| Formula | Symmetry | Case | Theory | Remark | Result | expt. |
|---|---|---|---|---|---|---|
| Mo3Rh2Ni | P-6m2 | - | MACE-MPA-0 (machine-learned potential) | - | energy of formation -0.01 eV/atom | - |
| NaLiH6PtO6 | P3 | - | optB86b-vdW | doubtful | hole mass (harmonic mean over directions) 3.041 m_e | - |
| K2AlF5 | P4/mmm | - | r2SCAN | - | energy of formation -3.54 eV/atom | - |
| LiHg2AlSe4 | I-4 | - | PBEsol | - | bulk modulus 44 GPa | - |
| Zr2Ni2Sn | Cmmm | (010) biaxial strain, ε = +0.75% | r2SCAN | - | lattice constant a 4.052 Å; lattice constant b 13.07 Å; lattice constant c 3.346 Å; density 7.841 g/cm³; mean distance to the nearest neighbour 2.572 Å; shortest distance from Ni to its first shell of neighbours 2.455 Å | - |
| oP10-CrB4 | - | - | PET-OMAD-S (machine-learned potential) | - | volume 7.2 Å³/atom | CrB4 (Immm): volume 7.48 Å³/atom (293 K, diffraction) |
| CoRh2Pt | I-4m2 | - | SevenNet-l3i5 (machine-learned potential) | - | energy of formation 0.02 eV/atom | - |
| Ba2RuAlO6 | Fm-3m | - | MACE-MPA-0 (machine-learned potential) | not the ground state | volume 12.7 Å³/atom | - |
| RhPt2Zn | Cmmm | under biaxial strain of -4.5% in the (001) plane, other dimensions fixed | HSE06 | - | computed band gap 0.00 eV | - |
| MgMnPt2 | Pmmm | uniaxial strain ε = +1.5% along [110] | OFR2 | - | density of states within about 0.4 eV of the Fermi level 0.328 states/eV per atom; largest spin moment on one atom 3.977 μB | - |
| SrCa3S4 | Cmmm | - | r2SCAN | doubtful | mean electron mass 0.42 m_e | - |
| CMn2 | P-3m1 | at the lattice parameters of CV2 | r2SCAN | - | lowest optical phonon at the zone centre (negative if imaginary) 197.4 cm⁻¹ | - |